DFT results

We ran PBE on ordered In$_{0.75}$Al$_{0.25}$N [Pm] (-2.25% uniaxial strain along [010]) and found that its lattice parameter a is 5.627 Å, its unit-cell parameter b is 3.367 Å, its unit-cell edge length c is 6.059 Å, its density is 6.185 g/cm^3, its mean NN distance is 2.032 Å and its shortest center-to-vertex distance in the In coordination polyhedron is 2.126 Å.
When ScHf$_{2}$Nb [Pmm2] (-0.75% biaxial strain in the (001) plane) is calculated with PBE, the lattice parameter a is 3.094 Å, the unit-cell parameter b is 4.951 Å, the unit-cell edge length c is 5.585 Å, the density is 9.602 g/cm^3, the mean NN distance is 3.028 Å and the shortest center-to-vertex distance in the Hf coordination polyhedron is 2.992 Å.
When SnPt$_{2}$Te$_{6}$ [P$\bar{3}$m1] (-0.8% uniaxial strain along [0001]) is calculated with PBE+D3(BJ), the lattice parameter a is 4.096 Å, the unit-cell edge length c is 16.04 Å, the density is 9.079 g/cm^3, the mean NN distance is 2.804 Å, the shortest center-to-vertex distance in the Te coordination polyhedron is 2.705 Å and the largest Te–ligand distance in the first coordination shell is 3.330 Å.
We ran PBEsol on HfSnS$_{4}$ [P$\bar{4}$m2] and found that its lattice parameter a is 4.323 Å, its unit-cell edge length c is 6.683 Å, its density is 5.657 g/cm^3 and its mean NN distance is 2.497 Å.
We ran PBEsol on Ru2CoNi [Fm-3m] (at 6 GPa) and found that its lattice parameter a is 5.735 Å, its density is 11.26 g/cm^3, its mean NN distance is 2.483 Å and its mean Ru-site bond distance (CN = 8) is 2.483 Å.
When BaBiO$_{2}$I [Cmcm] is calculated with PBEsol, the lattice parameter a is 6.037 Å, the unit-cell parameter b is 13.89 Å, the unit-cell edge length c is 5.838 Å, the density is 6.855 g/cm^3 and the mean NN distance is 2.568 Å. As measured, it has a = 6.049, b = 14.022, c = 5.821 Å (diffraction, on the paper's own axes).
When CoCuAl$_{2}$ [Cmme] (+1.5% biaxial strain in the (001) plane) is calculated with PBE, the lattice parameter a is 5.096 Å, the unit-cell parameter b is 8.025 Å, the unit-cell edge length c is 5.005 Å, the density is 5.726 g/cm^3, the mean NN distance is 2.494 Å and the shortest center-to-vertex distance in the Co coordination polyhedron is 2.486 Å.
We ran PBE on Mn$_{3}$Fe$_{9}$Co$_{4}$ [Pmmm] (-0.75% uniaxial strain along [001]) and found that its lattice parameter a is 5.682 Å, its unit-cell parameter b is 5.684 Å, its unit-cell edge length c is 5.636 Å, its density is 8.238 g/cm^3, its mean NN distance is 2.452 Å and its shortest center-to-vertex distance in the Co coordination polyhedron is 2.454 Å.
When Hf$_{2}$ZrMoN$_{4}$ [P3m1] (at 5 GPa) is calculated with PBEsol, the lattice parameter a is 3.019 Å, the unit-cell edge length c is 11.33 Å, the density is 11.15 g/cm^3, the mean NN distance is 2.224 Å, the shortest center-to-vertex distance in the Zr coordination polyhedron is 2.294 Å and the largest Zr–ligand distance in the first coordination shell is 2.310 Å.
When AuSbCl2I2 [P3m1] (at 3 GPa) is calculated with PBE+D3(BJ), the lattice parameter a is 4.253 Å, the unit-cell edge length c is 10.29 Å, the density is 6.630 g/cm^3, the mean NN distance is 2.831 Å and the mean Au-site bond distance (CN = 3) is 2.823 Å.
We ran PBE on AuAgGa$_{2}$ [Fm$\bar{3}$m] and found that its lattice parameter a is 6.619 Å, its density is 10.18 g/cm^3, its mean NN distance is 2.866 Å, its shortest center-to-vertex distance in the Ag coordination polyhedron is 2.866 Å and its largest Ag–ligand distance in the first coordination shell is 2.866 Å.
When ordered Ge$_{0.25}$Si$_{0.75}$ [Imm2] (+0.5% biaxial strain in the (010) plane) is calculated with PBEsol, the lattice parameter a is 3.893 Å, the unit-cell parameter b is 12.77 Å, the unit-cell edge length c is 6.734 Å, the density is 3.114 g/cm^3, the mean NN distance is 2.373 Å and the shortest center-to-vertex distance in the Ge coordination polyhedron is 2.396 Å.
We ran PBE on ordered Ga$_{0.5}$Al$_{0.5}$N [Cm] and found that its lattice parameter a is 11.66 Å, its unit-cell parameter b is 3.175 Å, its unit-cell edge length c is 5.494 Å, its density is 4.617 g/cm^3, its mean NN distance is 1.920 Å and its β angle of the conventional unit cell is 118.1 °.
When ordered AlP$_{0.5}$Sb$_{0.5}$ [R3m] is calculated with PBEsol, the lattice parameter a is 4.106 Å, the unit-cell edge length c is 20.24 Å, the density is 3.484 g/cm^3, the mean NN distance is 2.450 Å, the shortest center-to-vertex distance in the Sb coordination polyhedron is 2.591 Å and the largest Sb–ligand distance in the first coordination shell is 2.657 Å.
When ordered Ga$_{0.4}$Al$_{0.6}$N [I$\bar{4}$m2] (at 6 GPa) is calculated with PBE, the lattice parameter a is 3.125 Å, the unit-cell edge length c is 22.02 Å, the density is 4.484 g/cm^3, the mean NN distance is 1.905 Å and the mean N-site bond distance (CN = 4) is 1.912 Å.
When Sr2TiRuO6 [P4/mmm] (+1.5% biaxial strain in the (001) plane) is calculated with PBE, the lattice parameter a is 5.698 Å, the unit-cell edge length c is 3.858 Å, the density is 5.570 g/cm^3, the mean NN distance is 2.128 Å, the shortest center-to-vertex distance in the Ru coordination polyhedron is 1.929 Å and the largest Ru–ligand distance in the first coordination shell is 2.033 Å.
We ran r2SCAN on HfNb2CN2 [P3m1] (-2% biaxial strain in the (11-20) plane) and found that its lattice parameter a is 3.132 Å, its unit-cell edge length c is 7.589 Å, its density is 10.23 g/cm^3, its mean NN distance is 2.182 Å, its shortest center-to-vertex distance in the N coordination polyhedron is 2.156 Å and its largest N–ligand distance in the first coordination shell is 2.257 Å.
When Y2ScInN4 [Cm] is calculated with PBEsol, the lattice parameter a is 11.02 Å, the unit-cell parameter b is 3.344 Å, the unit-cell edge length c is 5.773 Å, the density is 6.223 g/cm^3, the mean NN distance is 2.295 Å and the β angle of the conventional unit cell is 99.20 °.
When a sheet of HfS2 is calculated with PBEsol, the lattice parameter a is 3.591 Å, the mean NN distance is 2.527 Å, the geometric thickness (center to center of the outermost atoms) is 2.889 Å, the shortest center-to-vertex distance in the Hf coordination polyhedron is 2.527 Å and the largest Hf–ligand distance in the first coordination shell is 2.527 Å.
We ran PBEsol on CuIn$_{4}$AuSn$_{4}$ [C2] and found that its lattice parameter a is 6.462 Å, its unit-cell parameter b is 11.65 Å, its unit-cell edge length c is 6.276 Å, its density is 8.394 g/cm^3, its mean NN distance is 2.749 Å and its β angle of the conventional unit cell is 90.24 °.
We ran PBE on ordered Ge$_{0.75}$Si$_{0.25}$ [P$\bar{4}$m2] (+2% uniaxial strain along [001]) and found that its lattice parameter a is 3.993 Å, its unit-cell edge length c is 5.783 Å, its density is 4.430 g/cm^3, its mean NN distance is 2.454 Å, its shortest center-to-vertex distance in the Si coordination polyhedron is 2.443 Å and its largest Si–ligand distance in the first coordination shell is 2.443 Å.
When VMoZn$_{6}$ [P4/mmm] is calculated with PBEsol, the lattice parameter a is 3.771 Å, the unit-cell edge length c is 7.571 Å, the density is 8.317 g/cm^3, the mean NN distance is 2.652 Å, the shortest center-to-vertex distance in the V coordination polyhedron is 2.647 Å and the largest V–ligand distance in the first coordination shell is 2.666 Å.
When wurtzite MgO [P63mc] is calculated with PBEsol, the lattice parameter a is 3.301 Å, the unit-cell edge length c is 5.014 Å, the density is 2.829 g/cm^3, the mean NN distance is 1.974 Å, the shortest center-to-vertex distance in the O coordination polyhedron is 1.974 Å and the largest O–ligand distance in the first coordination shell is 1.992 Å. Experiment gives MgO (Fm-3m) a density of 3.58 g/cm³ (Irtran 5).
When ordered W$_{0.75}$Mo$_{0.25}$Te$_{2}$ [Pmm2] (+3% biaxial strain in the (010) plane) is calculated with rev-vdW-DF2, the lattice parameter a is 3.642 Å, the unit-cell parameter b is 13.89 Å, the unit-cell edge length c is 6.309 Å, the density is 8.683 g/cm^3, the mean NN distance is 2.755 Å and the shortest center-to-vertex distance in the Mo coordination polyhedron is 2.753 Å.